Crystal	Symmetry	Case	measured	Method	Result
CdZn$_3$Ni$_8$O$_{16}$	P$\bar{4}$m2, No. 115	-	-	PBE+U	cell length a 5.955 Å; unit-cell edge length c 8.389 Å
Cd2V4O9F2	Cm	-	-	PBE+U	cell length a 14.90 Å; b 3.817 Å; unit-cell edge length c 10.07 Å; β angle of the conventional unit cell 132.4 degrees
Al2SbBi	Pm	-	-	DFT-PBEsol	cell length a 7.658 Å; b 4.428 Å; unit-cell edge length c 10.83 Å; volumetric mass density 5.220 g/cm^3; average nearest-neighbour interatomic distance 2.697 Å
Fe$_3$Co$_3$Ga$_2$C	P4mm, No. 99	P = 6 GPa	-	DFT-PBE	cell length a 3.710 Å; unit-cell edge length c 7.086 Å; volumetric mass density 8.443 g/cm^3; average nearest-neighbour interatomic distance 2.157 Å; minimum first-shell coordination distance d$_{min}$ of Ga 2.549 Å; longest Ga–neighbour distance in the first coordination sphere 2.627 Å
Fe$_3$PtPdNi	Amm2, No. 38	uniaxial strain ε = +0.8% along [100]	-	DFT-PBE	cell length a 2.696 Å; b 7.347 Å; unit-cell edge length c 15.96 Å; volumetric mass density 11.09 g/cm^3; average nearest-neighbour interatomic distance 2.578 Å; minimum first-shell coordination distance d$_{min}$ of Fe 2.529 Å
As$_2$AlB$_3$N$_6$	P3m1, No. 156	P = 6 GPa	-	PBE+D3(BJ)	cell length a 2.644 Å; unit-cell edge length c 19.38 Å; volumetric mass density 4.153 g/cm^3; average nearest-neighbour interatomic distance 1.711 Å; minimum first-shell coordination distance d$_{min}$ of As 1.854 Å; longest As–neighbour distance in the first coordination sphere 2.015 Å
Ca$_3$SnI$_8$	P3m1, No. 156	(0001) in-plane biaxial strain of +0.5%	-	rev-vdW-DF2	cell length a 4.491 Å; unit-cell edge length c 27.83 Å; volumetric mass density 4.284 g/cm^3; average nearest-neighbour interatomic distance 3.153 Å; minimum first-shell coordination distance d$_{min}$ of I 3.137 Å; longest I–neighbour distance in the first coordination sphere 3.202 Å
calcite-type ferrous carbonate	-	AFM, alternating (0001) planes	FeCO3 (siderite, R-3c): a = 4.69, c = 15.3 Å, density = 4 g/cm³	DFT-PBEsol	cell length a 4.662 Å; unit-cell edge length c 14.98 Å; volumetric mass density 4.094 g/cm^3; average nearest-neighbour interatomic distance 1.457 Å
NbWCN	P3m1, No. 156	-	-	DFT-PBEsol	cell length a 2.917 Å; unit-cell edge length c 5.716 Å; volumetric mass density 11.93 g/cm^3; average nearest-neighbour interatomic distance 2.186 Å
W$_2$Mo$_5$CrN$_8$	Pm, No. 6	uniaxial strain ε = -3% along [010]	-	DFT-PBEsol	cell length a 4.934 Å; b 2.736 Å; unit-cell edge length c 11.28 Å; volumetric mass density 11.03 g/cm^3; average nearest-neighbour interatomic distance 2.116 Å; minimum first-shell coordination distance d$_{min}$ of Mo 2.100 Å
AlV$_3$O$_6$	R3, No. 146	uniaxial strain ε = +2.4% along [0001]	-	DFT-PBE	cell length a 4.934 Å; unit-cell edge length c 14.14 Å; volumetric mass density 4.609 g/cm^3; average nearest-neighbour interatomic distance 1.941 Å; minimum first-shell coordination distance d$_{min}$ of Al 1.879 Å; longest Al–neighbour distance in the first coordination sphere 2.015 Å
VSe$_2$ (vanadium diselenide)	P$\bar{3}$m1, No. 164	(0001) in-plane biaxial strain of +2.25%	unstrained VSe2 (1T, P-3m1): a = 3.36, c = 6.09 Å	PBE+D3(BJ)	cell length a 3.367 Å; unit-cell edge length c 5.865 Å; volumetric mass density 6.024 g/cm^3; average nearest-neighbour interatomic distance 2.483 Å; minimum first-shell coordination distance d$_{min}$ of Se 2.483 Å; longest Se–neighbour distance in the first coordination sphere 2.483 Å
ordered Hf$_{0.5}$Zr$_{0.5}$N	P$\bar{6}$m2, No. 187	-	-	DFT-PBE	cell length a 3.171 Å; unit-cell edge length c 5.470 Å; volumetric mass density 10.38 g/cm^3; average nearest-neighbour interatomic distance 2.279 Å; minimum first-shell coordination distance d$_{min}$ of N 2.272 Å; longest N–neighbour distance in the first coordination sphere 2.298 Å
YSc$_2$N$_3$	C2/m, No. 12	(100) in-plane biaxial strain of +3%	-	DFT (r2SCAN)	cell length a 16.92 Å; b 3.383 Å; unit-cell edge length c 5.864 Å; volumetric mass density 4.657 g/cm^3; average nearest-neighbour interatomic distance 2.321 Å; minimum first-shell coordination distance d$_{min}$ of N 2.294 Å
Y$_2$GaVO$_7$	Cm, No. 8	uniaxial strain ε = -1.5% along [010]	-	DFT-PBEsol	cell length a 6.910 Å; b 9.102 Å; unit-cell edge length c 5.076 Å; volumetric mass density 4.361 g/cm^3; average nearest-neighbour interatomic distance 1.842 Å; minimum first-shell coordination distance d$_{min}$ of V 1.677 Å
CdSnSi$_2$O$_6$	C2/c, No. 15	-	-	DFT (r2SCAN)	cell length a 10.66 Å; b 9.179 Å; unit-cell edge length c 5.440 Å; volumetric mass density 4.950 g/cm^3; average nearest-neighbour interatomic distance 1.749 Å; β angle of the conventional unit cell 105.0 degrees
AgCuS (silver copper sulfide)	P4/nmm, No. 129	-	AgCuS (stromeyerite, Cmcm): density = 6.26 g/cm³ (calculated from X-ray cell)	DFT-PBEsol	cell length a 3.907 Å; unit-cell edge length c 6.005 Å; volumetric mass density 7.371 g/cm^3; average nearest-neighbour interatomic distance 2.465 Å; minimum first-shell coordination distance d$_{min}$ of Ag 2.554 Å; longest Ag–neighbour distance in the first coordination sphere 2.825 Å
HfVN2	P4/mmm	no spin	-	DFT-PBEsol	cell length a 3.059 Å; unit-cell edge length c 4.317 Å; volumetric mass density 10.58 g/cm^3; average nearest-neighbour interatomic distance 2.158 Å
CaPbHf$_2$O$_6$	Amm2, No. 38	-	-	DFT-PBEsol	cell length a 4.085 Å; b 8.047 Å; unit-cell edge length c 8.135 Å; volumetric mass density 8.697 g/cm^3; average nearest-neighbour interatomic distance 2.120 Å
SiO2	Pna21	+2.4% uniaxial strain along [010]	unstrained SiO2 (amorphous, fused quartz glass): density = 2.2 g/cm³ (293 K)	DFT-PBEsol	cell length a 5.116 Å; b 7.238 Å; unit-cell edge length c 5.066 Å; volumetric mass density 2.128 g/cm^3; average nearest-neighbour interatomic distance 1.619 Å; minimum first-shell coordination distance d$_{min}$ of O 1.619 Å
Sc$_2$PbS$_4$	Pnma, No. 62	uniaxial strain ε = +2% along [001]	Sc2PbS4 (Pnma): a = 11.659, b = 3.753, c = 13.693 Å (diffraction, on the paper's own axes); unstrained Sc2PbS4 (orthorhombic): density = 4.711 g/cm³ (X-ray density)	DFT-PBE	cell length a 11.68 Å; b 3.760 Å; unit-cell edge length c 14.03 Å; volumetric mass density 4.585 g/cm^3; average nearest-neighbour interatomic distance 2.652 Å; minimum first-shell coordination distance d$_{min}$ of Sc 2.570 Å
Tm$_2$Ni$_7$AsP$_3$	Pmn2$_1$, No. 31	-	-	DFT-PBE	cell length a 3.704 Å; b 9.180 Å; unit-cell edge length c 10.29 Å
Ti3VC2N2	R-3m	-1.6% uniaxial strain along [0001]	-	DFT-PBE	cell length a 3.015 Å; unit-cell edge length c 28.95 Å; volumetric mass density 5.390 g/cm^3; average nearest-neighbour interatomic distance 2.106 Å; minimum first-shell coordination distance d$_{min}$ of C 2.095 Å; longest C–neighbour distance in the first coordination sphere 2.112 Å
Si4C3Ge	Cm	+2% uniaxial strain along [001]	-	DFT-PBEsol	cell length a 10.95 Å; b 3.143 Å; unit-cell edge length c 5.913 Å; volumetric mass density 3.655 g/cm^3; average nearest-neighbour interatomic distance 1.950 Å; minimum first-shell coordination distance d$_{min}$ of Si 1.869 Å
LuSnPBr	R3m, No. 160	-	-	rVV10	cell length a 3.873 Å; unit-cell edge length c 25.90 Å; volumetric mass density 5.989 g/cm^3; average nearest-neighbour interatomic distance 2.810 Å
rutile lead(IV) oxide	-	uniaxial strain ε = +0.8% along [110]	unstrained PbO2 (P42/mnm): density = 9.4 g/cm³ (298 K); unstrained PbO2 (rutile, P42/mnm): a = 4.946, c = 3.379 Å	DFT-PBE	cell length a 5.110 Å; unit-cell edge length c 3.429 Å; volumetric mass density 8.872 g/cm^3; average nearest-neighbour interatomic distance 2.205 Å; minimum first-shell coordination distance d$_{min}$ of Pb 2.203 Å; longest Pb–neighbour distance in the first coordination sphere 2.232 Å
InGa3Al2N6	Cm	+1% uniaxial strain along [010]	-	DFT (r2SCAN)	cell length a 11.82 Å; b 3.240 Å; unit-cell edge length c 7.625 Å; volumetric mass density 5.441 g/cm^3; average nearest-neighbour interatomic distance 1.935 Å; minimum first-shell coordination distance d$_{min}$ of In 2.085 Å
SnGeSi	Pmm2	+1.5% uniaxial strain along [001]	-	DFT (r2SCAN)	cell length a 4.122 Å; b 4.153 Å; unit-cell edge length c 18.02 Å; volumetric mass density 4.724 g/cm^3; average nearest-neighbour interatomic distance 2.517 Å; minimum first-shell coordination distance d$_{min}$ of Si 2.429 Å
PbSi$_4$C$_7$	P$\bar{6}$, No. 174	P = 3 GPa	-	PBE+D3(BJ)	cell length a 5.316 Å; unit-cell edge length c 6.197 Å; volumetric mass density 4.420 g/cm^3; average nearest-neighbour interatomic distance 1.690 Å; minimum first-shell coordination distance d$_{min}$ of Pb 2.176 Å; longest Pb–neighbour distance in the first coordination sphere 2.176 Å
Sr$_2$ZrNbO$_6$	P4/mmm, No. 123	-	-	DFT-PBE	cell length a 4.116 Å; unit-cell edge length c 8.249 Å; volumetric mass density 5.411 g/cm^3; average nearest-neighbour interatomic distance 2.215 Å; minimum first-shell coordination distance d$_{min}$ of Sr 2.902 Å; longest Sr–neighbour distance in the first coordination sphere 2.925 Å
β-TaNO	P21/c	+1.5% uniaxial strain along [100]	TaNO (baddeleyite (monoclinic), P21/c): a = 4.967, b = 5.035, c = 5.183 Å (300 K, powder XRD, on the paper's own axes)	DFT (LDA)	cell length a 5.003 Å; b 4.983 Å; unit-cell edge length c 5.141 Å; volumetric mass density 11.12 g/cm^3; average nearest-neighbour interatomic distance 2.019 Å; minimum first-shell coordination distance d$_{min}$ of O 2.007 Å
InCrO$_3$	Pna2$_1$, No. 33	magnetic ordering: ferromagnetic	-	DFT-PBE	cell length a 5.403 Å; b 5.279 Å; unit-cell edge length c 7.609 Å; volumetric mass density 6.574 g/cm^3; average nearest-neighbour interatomic distance 2.025 Å